Task: estimate the r2SCAN-L result for a neutral Ra monovacancy in Ra2VNbO6 (space group Fm-3m) (30-atom supercell) (remark: not the ground state).
Answer: density of states within about 0.4 eV of the Fermi energy 0.233 states/eV per atom, spin polarisation of the electronic states near the Fermi level 96.92 %, total spin moment m_s of the cell 4 μB and largest local magnetic moment (spin contribution) 1.352 μB

Q: What does MS0 give for Si-site Al in 1T-SiTe2 (4.17% Al substitution)?
A: The density of states within about 0.4 eV of the Fermi energy is 0.423 states/eV per atom.

Task: estimate the HSE06 result for Cu4CaCdSi2Te8 (space group Amm2).
Answer: mean atomic volume 29 Å³ per atom

Task: estimate the r²SCAN result for a (010) slab of CuTiGe (space group Pnma) (thickness t = 5.7 Å).
Answer: mean nearest-neighbour (NN) spacing 2.468 Å, slab thickness between the outermost nuclei 4.323 Å and shortest interatomic contact 2.376 Å

Task: estimate the vdW-DF3-opt2 result for Ga substituting for In (site 1 of 3) in In2S3 (space group I41/amd) (1 in 16).
Answer: theoretical widest band gap in the vicinity of the Fermi level 0.806 eV and theoretical energy separation between the highest filled and lowest empty states 0.806 eV
In the lab, undoped In2S3 (beta, tetragonal, I41/amd) shows a band gap of 2.0 eV (single crystal, optical absorption).

Q: What does r²SCAN give for a (010) slab of Cd3S2Se (space group Cc) (thickness t = 3.6 Å)?
A: The surface energy is 0.3 J/m².

Task: estimate the HSE06 result for ordered Si1.5Ge0.5C3 (space group Cm).
Answer: theoretical bandgap energy 1.3 eV

Task: estimate the PBEsol result for a (100) slab of ZrMoSi (space group Pnma) (thickness t = 3.5 Å).
Answer: vacuum work function 3.4 eV

Q: What does PBEsol give for a (11-20) slab of Sc2AsS (space group R-3m) (thickness t = 5.6 Å)?
A: The vacuum work function is 3.7 eV.

Task: estimate the PBEsol+DMFT result for Sn-site Ga in MnPd2Sn (space group Fm-3m) (1 out of 8).
Answer: largest local d moment surviving at long times in the paramagnet 3.950 μB and maximum short-time (τ = 0) d-shell moment 4.027 μB

Q: What does PBEsol give for a neutral C interstitial in HfZr3Al2C2 (space group P3m1) (32-atom cell)?
A: The density of states within about 0.4 eV of the Fermi energy is 0.415 states/eV per atom.

Q: What does HSE06 give for a neutral O interstitial in Cs2CaSe2 (space group C2/c) (30-atom cell, from the pure elements) (remark: doubtful: it includes the strain energy of another functional's geometry)?
A: The formation enthalpy is -1.2 eV.

Task: estimate the r²SCAN result for a (100) slab of Pd4Au5 (space group I4/mmm) (thickness t = 8.5 Å).
Answer: vacuum work function 5.0 eV

Task: estimate the HISS result for a (010) slab of ordered In0.5Al0.5Se (space group P-1) (thickness t = 15.1 Å).
Answer: theoretical bandgap energy 1.5 eV

Task: estimate the r²SCAN result for C-site P (site 1 of 2) in Hf4C3Sb (space group P6_3/mmc) (1 out of 18) (remark: doubtful).
Answer: density of states within about 0.4 eV of the Fermi energy 0.348 states/eV per atom

Q: What does r²SCAN give for a (100) slab of Cs2CdAsH (space group P2_1/m) (thickness t = 21.7 Å)?
A: The slab thickness between the outermost nuclei is 19.27 Å and the shortest interatomic contact is 1.878 Å.

Q: What does r²SCAN give for vanadium-site Ta in VAgGa (space group P4/nmm) (1 out of 8)?
A: The a is 3.150 Å, the cell length c is 9.321 Å, the average bond length at the dopant site (9 nearest neighbors) is 2.675 Å and the volumetric strain based on volume per atom is 1.798 %.

Q: What does PBEsol give for Ta2Co3Al3 (space group P-4m2)?
A: The density of states within about 0.4 eV of the Fermi energy is 1.006 states/eV per atom, the spin polarisation of the electronic states near the Fermi level is -5.69 % and the largest local magnetic moment (spin contribution) is 0.565 μB.

Q: What does PBEsol give for the (100) surface of Hf2ZrNbN4 (space group I-4m2) (6.7 Å film)?
A: The vacuum work function is 2.4 eV.

Task: estimate the PBEsol result for Zn substituting for Al (8-fold site) in Y3ScAl4 (space group P4/mmm) (1 in 16).
Answer: density of states within about 0.4 eV of the Fermi energy 0.481 states/eV per atom

Q: What does HSE06 give for Si-site Ni in Sc4SiTe3 (space group I4/mmm) (1 out of 4)?
A: The substitution energy is 1.2 eV.

Q: What does evGW0@r2SCAN give for ZrSn3SSe7 (space group P1)?
A: The theoretical widest band gap in the vicinity of the Fermi level is 0.503 eV and the theoretical energy separation between the highest filled and lowest empty states is 0.503 eV.

Q: What does PBEsol give for O-site P (site 4 of 4) in CsBiNb2O7 (space group Pmc2_1) (1 out of 28)?
A: The total spin moment m_s of the cell is 1 μB and the largest local magnetic moment (spin contribution) is 0.363 μB.

Q: What does mBEEF give for neutral Hg on the Cd site (site 2 of 4) in MgCd4HgS6 (space group Cm) (36-atom supercell)?
A: The theoretical widest band gap in the vicinity of the Fermi level is 1.669 eV and the theoretical energy separation between the highest filled and lowest empty states is 1.669 eV.